EuPdGe3 [#107] by SevenNet-l3i5 (machine-learned potential) -> lowest zone-center optical phonon frequency (negative if imaginary) 45.85 cm^-1
AgTl2AsS2 [#119], at 1 GPa by B1WC -> V/N 25.9 Å3/atom
NaCuC2 [#123] by DFT (LDA) -> calculated lowest direct band-gap energy E_dir 0.848 eV
Fe2AlGe [#123] by DFT (PBEsol) -> bulk modulus K 213 GPa
silicon(IV) oxide (SiO2) [#14] by DFT (LDA) -> calculated band gap E_g 5.49 eV [observed: SiO2 (phase not stated): band gap 9.0 eV (indirect)]
K4Cu4Se3S [Imm2] by DFT (PBEsol) -> bulk modulus K 42 GPa
Ba2AuN [#160] by DFT (r2SCAN) (remark: doubtful) -> m_h* (harmonic average over directions) 1.190 m0
Ba3CaTe4 [Cmmm] by hybrid DFT (HSE06) -> length of lattice vector a 9.744 Å, length of lattice vector b 13.78 Å, c 4.873 Å, ρ 4.887 g/cm3, mean NN distance 3.389 Å, mean Ba–neighbor distance (6 nearest neighbors) 3.484 Å
vanadium diboride (VB2) [#166], ε_[0001] = -1.6%, uniaxial by DFT (r2SCAN) -> lowest zone-center optical phonon frequency (negative if imaginary) 295.4 cm^-1
ZrAuCl6 [P-1] by r2SCAN+D3(BJ) -> length of lattice vector a 5.994 Å, length of lattice vector b 6.447 Å, c 6.615 Å, ρ 4.137 g/cm3, mean NN distance 2.422 Å, min. Au–1NN distance 2.433 Å
hcp elemental ruthenium [#194], ε_[0001] = +3%, uniaxial by GFN1-xTB (tight binding) -> V/N 14.3 Å3/atom [observed: unstrained Ru (P63/mmc): volume 13.57 Å³/atom (diffraction)]
In2Ga2Al3As7 [#160] by DFT (r2SCAN) (remark: doubtful) -> lattice thermal conductivity parallel to c (300 K) 10.43 W/(m K)
Ti4Ta4SeS3 [I4mm] by rVV10 -> formation energy from the elements -0.89 eV per atom
RbKCa2As2 [#99] by DFT (PBEsol) -> bulk modulus K 23 GPa
CdZnSi2Sb3P [P1] by r2SCAN+SOC -> ΔE_mix vs. I-4 CdZnSi2P4 and I-4 CdZnSi2Sb4 28.78 meV/atom
SnSe2O6 [#14], biaxial ε_∥ = +1.2%, (100) plane by SevenNet-l3i5 (machine-learned potential) -> V/N 16.2 Å3/atom
Mg2TaO3 [C2/m] by LAK -> near-Fermi-level density of states (DOS, window half-width ≈ 0.4 eV) 0.297 states/eV per atom
ordered Mg0.5Cd0.5Cu [#225] by hybrid DFT (HSE06) -> near-Fermi-level density of states (DOS, window half-width ≈ 0.2 eV) 0.233 states/eV per atom, mean carrier speed at the Fermi energy 14.78 10⁵ m/s
YAlI4 [C2/m] by rVV10 -> bulk modulus K 15 GPa
YScCu2O2Se2 [#99] by DFT (r2SCAN) -> static dielectric constant ε_0 28.4
KAlBiH [P3m1] by hybrid DFT (HSE06) -> calculated band gap E_g 1.28 eV
BiO2 [C2/c], +1% uniaxial strain along [001] by hybrid DFT (HSE06) -> V/N 15.0 Å3/atom [observed: unstrained BiO2 (C2/c): volume 13.98 Å³/atom (diffraction)]
Ba4P2O [Cmce], +1% biaxial strain in the (001) plane, other dimensions held by optB88-vdW -> calculated band gap E_g 1.26 eV
ordered ScTe0.5Se0.5 [#166] by hybrid DFT (HSE06) (remark: doubtful: it includes the strain energy of another functional's geometry) -> formation energy from the elements -1.52 eV per atom
TaPtGa [#194] by hybrid DFT (HSE06) (remark: without LO-TO splitting) -> highest Γ-point phonon frequency 238 cm^-1
MgCd3S4 [P-43m] by rev-vdW-DF2 -> V/N 24.8 Å3/atom
Rb2Ca2H4ClF [#139] by rVV10 -> m_h* (harmonic average over directions) 0.827 m0, Hill shear modulus 20.50 GPa, polycrystalline Young's modulus (Hill) 50.54 GPa, c11 61.46 GPa, c12 12.43 GPa
NaInPbO4 [#82] by SevenNet-l3i5+D3(BJ) (machine-learned potential) -> formation energy from the elements -1.14 eV per atom
CaCu2Sn [#166], fixed CaPd2Sn cell by DFT (PBEsol) -> near-Fermi-level density of states (DOS, window half-width ≈ 0.2 eV) 0.257 states/eV per atom, Drude ħω_p (rms average over x, y and z) 4.355 eV, in-plane Drude plasma frequency 5.009 eV, free-carrier plasma energy in the c direction 2.592 eV, direction-averaged ρλ 22.15 10⁻¹⁶ Ω m², basal-plane ρλ 17.10 10⁻¹⁶ Ω m²
NaLiAl2Te4 [I-4] by DFT (r2SCAN) -> formation energy from the elements -0.83 eV per atom
YZr3N4 [#221] by HSEsol -> calculated band gap E_g 0.00 eV
tetragonal yttrium dicarbide [#139], biaxial ε_∥ = +2%, (001) plane by HISS -> V/N 14.3 Å3/atom [observed: unstrained YC2 (I4/mmm): volume 13.95 Å³/atom (diffraction)]